Simulation summary

compound & symmetry & case & measured & method & remark & volume [A^3/atom] \\
\hline
rhombohedral NiGeO$_3$ & R32 & R32 order with 88% unlike pairs & - & PET-OMat-S (machine-learned potential) & not the ground state & 9.8 \\
AlB2-type zirconium diboride & - & -1% uniaxial strain along [0001] & unstrained ZrB2 (P6/mmm): volume 10.18 Å³/atom (diffraction) & DFT-HSE06 & - & 10.1 \\
orthorhombic In$_2$NaAgTe$_4$ & Fmm2 & - & - & BEEF-vdW & - & 38.0 \\
cubic titanium disulfide & - & +2% biaxial strain in the (110) plane & unstrained TiS2 (C2/m): volume 39.12 Å³/atom (diffraction) & DFT-r2SCAN & - & 20.3 \\
CsNa3S2 & P-4m2 & - & - & DFT-r2SCAN & - & 29.1 \\
rhombohedral ordered Sn$_{1.5}$Si$_{1.5}$C$_4$ & R3m & at 6 GPa & - & DFT-PBEsol & - & 11.7 \\
monoclinic HgCd$_4$S$_4$Te & Cm & -1.6% biaxial strain in the (001) plane & - & DFT-r2SCAN & - & 27.0 \\
CoCu4Al7 & Cmm2 & - & - & EAM (force field) & - & 15.3 \\
trigonal CoRbO$_6$I & P312 & - & - & DFT-r2SCAN & - & 15.3 \\
2H-germanium carbide & - & -1.5% biaxial strain in the (0001) plane & - & GFN1-xTB (tight binding) & - & 12.1 \\
C8H8N18O8 & P-1 & +2% biaxial strain in the (001) plane & unstrained C8H8N18O8 (P-1): volume 10.31 Å³/atom (85 K, diffraction) & SevenNet-0+D3(BJ) (machine-learned potential) & doubtful: it relaxed to a cell whose proportions differ from the given one's by over 8% & 11.1 \\
orthorhombic Ru$_2$CeBP & Cmcm & - & - & DFT-HSE06 & - & 15.0 \\
orthorhombic Pd$_2$B & Pnnm & +0.75% biaxial strain in the (001) plane & unstrained Pd2B (Pnnm): volume 12.47 Å³/atom (diffraction) & DFT-r2SCAN & - & 12.8 \\
MgPb3Se2Te2 & R3m & -3% biaxial strain in the (10-10) plane & - & PET-OMat-S (machine-learned potential) & - & 30.2 \\
cubic Zn$_7$V & Fm-3m & - & - & SevenNet-0 (machine-learned potential) & - & 14.5 \\
tetragonal TaO$_2$ (tantalum dioxide) & I4$_1$/a & - & volume 11.31 Å³/atom (diffraction) & DFT-HSE06 & - & 11.7 \\
L12 triiron aluminide & - & - & - & DFT-PBEsol & - & 11.7 \\
tetragonal Ni$_2$TaZn & P4/mmm & - & - & DFT-HSE06 & - & 12.9 \\
monoclinic Sn$_4$CuAu$_2$Ni & C2/m & - & - & SevenNet-l3i5 (machine-learned potential) & - & 20.9 \\
trigonal InNi$_2$PdSb & P3m1 & - & - & HISS+SOC & - & 16.1 \\
trigonal Mg$_2$Pb$_4$Se$_5$Te & P-3m1 & -1.2% biaxial strain in the (11-20) plane & - & DFT-PBEsol & - & 26.3 \\
rhombohedral LuLaP$_2$ & R-3m & P2/m order with 50% unlike pairs & - & DFT-PBEsol & - & 23.4 \\
hexagonal InScS$_2$ & P6$_3$/mmc & +1% biaxial strain in the (10-10) plane & - & r2SCAN+rVV10+SOC & - & 22.4 \\
V5Pb & Cmmm & - & - & r2SCAN+SOC & - & 14.8 \\